According to r2SCAN meta-GGA, MnNi5 (space group C2/m, monoclinic) has a largest atomic magnetic moment of 3.52 Bohr magnetons, a volume magnetization μ_0M of 1.24 T, a magnitude of the spin polarisation of the Fermi-level density of states of 61 % and an energetic preference for ferromagnetism over the lowest-lying alternative ordering of 44.7 meV per magnetic atom. At the r2SCAN+U level, Na3Cu2FeO6 (space group C2/m, monoclinic) shows a largest atomic magnetic moment of 4.01 Bohr magnetons, a volume magnetization μ_0M of 0.00 T and an energetic preference for ferromagnetism over the lowest-lying alternative ordering of -2 meV per magnetic atom. According to r2SCAN meta-GGA, HfTi3 (space group P6/mmm) has a largest atomic magnetic moment of 0.73 Bohr magnetons, a volume magnetization μ_0M of 0.00 T, a magnitude of the spin polarisation of the Fermi-level density of states of 0.00 % and an energetic preference for ferromagnetism over the lowest-lying alternative ordering of -13 meV per magnetic atom. According to r2SCAN meta-GGA, Sc2Cr3Si4 (space group P4_12_12, tetragonal) has a largest atomic magnetic moment of 2.23 Bohr magnetons, a volume magnetization μ_0M of 0.00 T, a magnitude of the spin polarisation of the Fermi-level density of states of 0.00 % and an energetic preference for ferromagnetism over the lowest-lying alternative ordering of -12 meV per magnetic atom. At the HSE06 hybrid DFT level, CaHoV2O6 (space group Pc) (remark: 4f moments left out) shows a largest atomic magnetic moment of 1.47 Bohr magnetons, a volume magnetization μ_0M of 0.00 T and an energetic preference for ferromagnetism over the lowest-lying alternative ordering of -3 meV per magnetic atom. At the r2SCAN+U level, PtVO4 (space group Cmmm) shows a largest atomic magnetic moment of 0.84 Bohr magnetons, a volume magnetization μ_0M of 0.00 T and an energetic preference for ferromagnetism over the lowest-lying alternative ordering of -17 meV per magnetic atom. According to r2SCAN meta-GGA, Fe2Ir (space group I4/mmm, tetragonal) has a largest atomic magnetic moment of 3.13 Bohr magnetons, a volume magnetization μ_0M of 2.08 T, a magnitude of the spin polarisation of the Fermi-level density of states of 40 % and an energetic preference for ferromagnetism over the lowest-lying alternative ordering of 91 meV per magnetic atom. According to r2SCAN meta-GGA, Ruddlesden–Popper Sr4V3O10 (remark: the magnetic order is undecided) has a largest atomic magnetic moment of 0.86 Bohr magnetons and a magnitude of the spin polarisation of the Fermi-level density of states of 98 %. At the r2SCAN meta-GGA level, Mn12Fe17 (space group I-43m, cubic) shows a largest atomic magnetic moment of 3.05 Bohr magnetons, a volume magnetization μ_0M of 1.49 T, a magnitude of the spin polarisation of the Fermi-level density of states of 37 % and an energetic preference for ferromagnetism over the lowest-lying alternative ordering of -98 meV per magnetic atom. According to DFT (PBEsol), BaFeO3 (space group Pm-3m) has a largest atomic magnetic moment of 2.71 Bohr magnetons, a volume magnetization μ_0M of 0.71 T, a magnitude of the spin polarisation of the Fermi-level density of states of 22 % and an energetic preference for ferromagnetism over the lowest-lying alternative ordering of 54 meV per magnetic atom. Experimentally, BaFeO3 (Pm-3m) has a saturation moment per atom of 0.7 μB (cubic perovskite, powder, in a saturating field, magnetisation). According to r2SCAN meta-GGA, YMn4Al8 (space group I4/mmm, tetragonal) has a largest atomic magnetic moment of 2.74 Bohr magnetons, a volume magnetization μ_0M of 0.00 T, a magnitude of the spin polarisation of the Fermi-level density of states of 0.00 % and an energetic preference for ferromagnetism over the lowest-lying alternative ordering of -20 meV per magnetic atom. According to r2SCAN meta-GGA, Cu4MnSe4 (space group C2/m) (remark: the magnetic order is undecided) has a largest atomic magnetic moment of 4.39 Bohr magnetons, a volume magnetization μ_0M of 0.00 T, a magnitude of the spin polarisation of the Fermi-level density of states of 0.00 % and an energetic preference for ferromagnetism over the lowest-lying alternative ordering of -3 meV per magnetic atom. According to r2SCAN meta-GGA, V4Mo3Al (space group R3m, rhombohedral) (remark: the magnetic order is undecided) has a largest atomic magnetic moment of 0.95 Bohr magnetons, a volume magnetization μ_0M of 0.07 T, a magnitude of the spin polarisation of the Fermi-level density of states of 2 % and an energetic preference for ferromagnetism over the lowest-lying alternative ordering of 4 meV per magnetic atom. At the r2SCAN+U+rVV10 level, inverse trirutile Cr2WO6 (space group P4_2/mnm, tetragonal) shows a largest atomic magnetic moment of 2.39 Bohr magnetons, a volume magnetization μ_0M of 0.00 T and an energetic preference for ferromagnetism over the lowest-lying alternative ordering of -11 meV per magnetic atom. As measured, it has an ordered moment of 2.14 μB (for Cr, 4.2 K). According to HSE06 hybrid DFT, Tl3MnO6 (space group R-3, rhombohedral) has a largest atomic magnetic moment of 4.13 Bohr magnetons, a volume magnetization μ_0M of 0.08 T and an energetic preference for ferromagnetism over the lowest-lying alternative ordering of -13 meV per magnetic atom. At the r2SCAN meta-GGA level, ThCo2Ni3 (space group Cmmm, orthorhombic) shows a largest atomic magnetic moment of 1.68 Bohr magnetons, a volume magnetization μ_0M of 0.48 T, a magnitude of the spin polarisation of the Fermi-level density of states of 59 % and an energetic preference for ferromagnetism over the lowest-lying alternative ordering of 19 meV per magnetic atom.